{"formula": "MgCdSe2 (10-10)", "sg": "P63mc, no. 186", "case": "3.7 Å thick layer", "xc": "PBE", "ionization potential (IP) [eV]": 5.85}
{"formula": "FeTeSe", "sg": "Pmn21, no. 31", "xc": "PET-OMAD-S (machine-learned potential)", "atomic volume [Å3/atom]": 18.2}
{"formula": "MnFe2Co", "sg": "P3m1, no. 156", "xc": "PBEsol", "elastic tensor component C13 [GPa]": 167.7, "elastic tensor component C33 [GPa]": 625.2, "elastic tensor component C44 [GPa]": 165.3, "Poisson's ratio (Hill)": 0.261, "longitudinal sound speed in the polycrystalline material [km/s]": 7.636, "v_t (polycrystal) [km/s]": 4.340}
{"formula": "ferrous selenide", "case": "isolated sheet", "xc": "PBE", "remark": "doubtful", "lattice parameter a [Å]": 3.678, "thickness excluding van der Waals radii [Å]": 2.774}
{"formula": "Hg2PBr", "sg": "R3m, no. 160", "xc": "PBE+D4", "enthalpy of formation [eV per atom]": -0.13}
{"formula": "B1 zinc(II) oxide (001)", "case": "10.7 Å thick layer", "xc": "PBE+D3(BJ)", "computed minimum direct band gap [eV]": 2.270, "experiment": "bulk ZnO (P63mc): band gap 3.4 eV (0 K)"}
{"formula": "CoCuAl", "sg": "F-43m, no. 216", "xc": "r2SCAN", "magnetization M [μB/atom]": 0.42}
{"formula": "B2 IrAl", "xc": "PBE", "remark": "doubtful: it includes the strain energy of another functional's geometry", "enthalpy of formation [eV per atom]": -0.93, "experiment": "formation enthalpy -185.5 kJ/mol (powder, direct synthesis calorimetry)"}
{"formula": "TaW2Ge2Si4 (010)", "sg": "Cm, no. 8", "case": "9.2 Å thick layer", "xc": "r2SCAN", "electronic DOS in a window of about ±0.2 eV centered on the Fermi energy [states/eV per atom]": 0.603}
{"formula": "TiSi2-type titanium digermanide (010)", "case": "8.5 Å thick layer", "xc": "PBEsol", "avg. NN distance r_NN [Å]": 2.580, "film thickness (nucleus to nucleus) [Å]": 7.447, "closest atom–atom distance [Å]": 2.550}
{"formula": "GeSi2O6", "sg": "C2", "case": "N substituting for O (site 2 of 3), 16.7% N", "xc": "LDA", "total magnetic moment per cell [Bohr magnetons]": 1, "maximum local spin moment [Bohr magnetons]": 0.825}
{"formula": "Hg5In2Te8", "sg": "I-4m2, no. 119", "case": "neutral Hg self-interstitial (Hg(i)), 30-atom cell, μ_i = μ_i(pure element)", "xc": "PBEsol", "remark": "doubtful", "energy of formation [eV]": 0.93}
{"formula": "bismuth oxytelluride (101)", "sg": "I4/mmm, no. 139", "case": "3.8 Å thick layer", "xc": "PBE", "avg. NN distance r_NN [Å]": 2.339, "film thickness (nucleus to nucleus) [Å]": 1.971, "closest atom–atom distance [Å]": 2.138}
{"formula": "SnPtS2Se2", "sg": "P3m1", "case": "P substituting for S (next to 3 Pt), 1 in 8", "xc": "revTPSS", "remark": "doubtful: the moment doesn't fit the electron count, so bands are partly filled on this k-mesh", "total magnetic moment per cell [Bohr magnetons]": 0.667, "maximum local spin moment [Bohr magnetons]": 0.097}
{"formula": "cadmium germanium nitride", "sg": "P3m1, no. 156", "xc": "PET-OMAD-S (machine-learned potential)", "elastic tensor component C44 [GPa]": 41.79}
{"formula": "ZnSiN2", "sg": "P3m1", "case": "(11-20) surface, 9.1 Å film", "xc": "optB88-vdW", "E_vac − E_CBM [eV]": 4.32}
{"formula": "MnP-type nickel germanide", "xc": "r²SCAN+rVV10", "electronic DOS in a window of about ±0.2 eV centered on the Fermi energy [states/eV per atom]": 0.304}
{"formula": "Ge4SiC", "sg": "P3m1, no. 156", "case": "neutral Si-on-C antisite (Si(C)), 24-atom cell, μ_i = μ_i(pure element)", "xc": "PBE", "energy of formation [eV]": -1.95}
{"formula": "Zn2SSe", "sg": "R3m, no. 160", "case": "Bi substitutional on Zn (Bi(Zn)) (next to 3 S and 1 Se), 1 in every 14 substituted", "xc": "LDA", "total magnetic moment per cell [Bohr magnetons]": 1, "maximum local spin moment [Bohr magnetons]": 0.501}
{"formula": "carbon", "sg": "I41/amd, no. 141", "case": "neutral O interstitial defect (O(i)), -1% biaxial strain in the (001) plane, 32-atom supercell", "xc": "PBEsol", "maximum host-atom displacement [Å]": 0.400}
{"formula": "KNbO3", "sg": "Amm2", "xc": "PBE", "atomic volume [Å3/atom]": 13.5, "experiment": "volume 12.94 Å³/atom (diffraction)"}
{"formula": "BiSbSeTe2", "sg": "R3m, no. 160", "case": "isolated sheet, 1L", "xc": "PBE0@PBE", "remark": "doubtful", "ionization potential (IP) [eV]": 5.62}
{"formula": "palladium monosilicide (001)", "sg": "P4/nmm, no. 129", "case": "15.1 Å thick layer", "xc": "PW91", "remark": "doubtful", "electronic DOS in a window of about ±0.2 eV centered on the Fermi energy [states/eV per atom]": 0.220}
{"formula": "CuPt-ordered InAlP2 (11-20)", "case": "8.0 Å thick layer", "xc": "HSE03", "computed minimum direct band gap [eV]": 2.262, "experiment": "In0.5Al0.5P (zincblende random alloy, F-43m): smallest direct gap 2.6 eV (film, low-temperature optical absorption)"}
{"formula": "BaPbSr2Sn4O12", "sg": "P4/mmm, no. 123", "xc": "PBEsol", "enthalpy of formation [eV per atom]": -2.10}
{"formula": "CoAg (11-20)", "sg": "P-6m2, no. 187", "case": "4.1 Å thick layer", "xc": "PBE", "E_surf [J/m^2]": 1.13}
{"formula": "Na5C3N6", "sg": "Im-3m, no. 229", "xc": "optB86b-vdW", "remark": "doubtful", "electronic DOS in a window of about ±0.4 eV centered on the Fermi energy [states/eV per atom]": 0.363}
{"formula": "FeB-type hafnium monosilicide (001)", "case": "5.2 Å thick layer", "xc": "PBEsol", "electronic DOS in a window of about ±0.2 eV centered on the Fermi energy [states/eV per atom]": 0.871}
{"formula": "Sb2SSeTe", "case": "neutral Te vacancy (V(Te)) (6-fold site) in a sheet, 20 atoms per supercell", "xc": "revPBE", "remark": "doubtful", "E_vac − E_CBM [eV]": 4.43}
{"formula": "TiMoAl10", "sg": "P312", "xc": "PBE", "remark": "doubtful", "electronic DOS in a window of about ±0.4 eV centered on the Fermi energy [states/eV per atom]": 0.480}
{"formula": "ε-FeSi-type nickel monosilicide (110)", "case": "9.5 Å thick layer", "xc": "r2SCAN", "avg. NN distance r_NN [Å]": 2.294, "film thickness (nucleus to nucleus) [Å]": 9.031, "closest atom–atom distance [Å]": 2.245}
{"formula": "InAl2GaAsPSb2", "sg": "Cm, no. 8", "xc": "PBE+D3", "average electron effective mass [m0]": 0.06}